Computed values

With DFT-r2SCAN, we obtain for Y3CuSnS7 (P6_3) (under biaxial strain of +2% in the (0001) plane) a lowest optical-branch frequency at the BZ center (negative for an imaginary mode) of 52.59 cm-1, an average ε_∞ of 7.026, an orientationally averaged refractive index in the long-wavelength limit of 2.651 and a birefringence (n_e − n_o) of -0.015.

With Stillinger-Weber (force field), we obtain for Cd3Zn2STe4 (R3m) a C44 of 20.55 GPa, a ν_VRH of 0.303, an aggregate compressional wave velocity V_P of 3.773 km s⁻¹, a polycrystalline transverse sound velocity of 2.006 km s⁻¹ and a Debye temperature (elastic) of 215.4 K.

With HSE12s, we obtain for CuGaSiO4 (Imma) (with the lattice vectors of CuInSiO4) a computed band gap of 1.31 eV.

Calculations on InSnSb (P3m1) with revTPSS yield an average DOS within approximately ±0.4 eV of the Fermi level of 0.381 states/eV per atom.

Calculations on gallium orthoniobate (GaNbO4) (C2/m) with DFT-r2SCAN yield a computed band gap of 4.05 eV.

With DFT-r2SCAN, we obtain for Zr2MoPt (Fm-3m) an average DOS within approximately ±0.2 eV of the Fermi level of 0.380 states/eV per atom and an average Fermi velocity of 4.416 10⁵ m/s.

Calculations on kesterite-type MgCu2SnSe4 (under +1.5% shear between [110] and [001]) with SevenNet-0 (machine-learned potential) yield a lowest optical-branch frequency at the BZ center (negative for an imaginary mode) of 47.19 cm-1.

Calculations on As4Se4Br3Cl (Cm) (on the lattice of Sb4Se4Br3Cl) with HISS yield a computed band gap of 1.48 eV.

Calculations on ordered Cd0.4Hg0.4Zn0.2Te (R3m) with DFT (LDA) yield an atomic volume of 32.1 Å3/atom.

Calculations on NaAgAsCl6 (C2) with DFT-r2SCAN yield an atomic volume of 25.7 Å3/atom.

Calculations on CaNi2Ga (R-3m) with DFT-HSE06 (remark: doubtful: it includes the strain energy of another functional's geometry) yield an E_f of -0.37 eV/atom.

With optB88-vdW, we obtain for Au3Cu (Cmmm) an atomic volume of 16.6 Å3/atom. In the lab, Au3Cu (Pm-3m) shows a volume of 15.76 Å³/atom (diffraction).

With DFT-HSE06, we obtain for Ca3Ti2O7 (I4/mmm) (on the lattice of Sr3Ti2O7) a computed minimum direct band gap of 3.787 eV. In the lab, unstrained Ca3Ti2O7 (Cmc21) shows a band gap of 3.94 eV (single crystal, 300 K, optical absorption).

Calculations on Sn2CSi5 (Cmm2) with DFT-HSE06 yield a computed band gap of 0.00 eV.

Calculations on ordered Zn0.8Hg0.2Se0.2Te0.8 (I-4) with DFT-PBEsol yield a m_e* of 0.06 m_e.

With DFT-HSE06, we obtain for SrLa2AlC (P4/mmm) an atomic volume of 29.0 Å3/atom.

Calculations on Ta2W3Ti2 (R-3m) with EAM (force field) yield an atomic volume of 16.9 Å3/atom.

With DFT-r2SCAN, we obtain for Ni6GeSi2 (P-6) (with the lattice vectors of Pd6GeSi2) a computed band gap of 0.00 eV.

With optB86b-vdW, we obtain for ScIrZn2 (I4/mmm) an average DOS within approximately ±0.2 eV of the Fermi level of 0.347 states/eV per atom and an average Fermi velocity of 6.617 10⁵ m/s.

Calculations on V5Ag (Cmmm) with PET-MAD-S 1.6 (machine-learned potential) yield a bulk modulus K of 165 GPa.

Calculations on ordered Bi2Se1.5S0.5Te (Pm) with DFT-r2SCAN (remark: doubtful) yield a m_h* (harmonic average over directions) of 0.426 m_e.

Calculations on ordered Si0.5Ge0.5 (P3m1) (P = 6 GPa) with DFT-PBEsol yield a lowest optical-branch frequency at the BZ center (negative for an imaginary mode) of 54.48 cm-1.

Calculations on La2SeSHF (P-6m2) (2 + 2 superlattice) with DFT-PBEsol yield a static dielectric constant of 16.7.

With DFT-HSE06, we obtain for InGa2Al3Sb6 (P3m1) (P = 2 GPa) (remark: without LO-TO splitting) a highest-frequency Γ mode without LO–TO splitting of 344 cm-1.